Calculated properties

Cs3Cu2I5 in Pnma
functional: vdW-DF3-opt2
formation energy: -1.0 eV/atom

CsYCdSe3 in Cmcm
functional: revTPSS
calculated band gap: 2.3 eV
measured: optical gap = 2.54 eV (for light along the 11.1 Å axis, at an unstated temperature, by optical absorption, on a single crystal)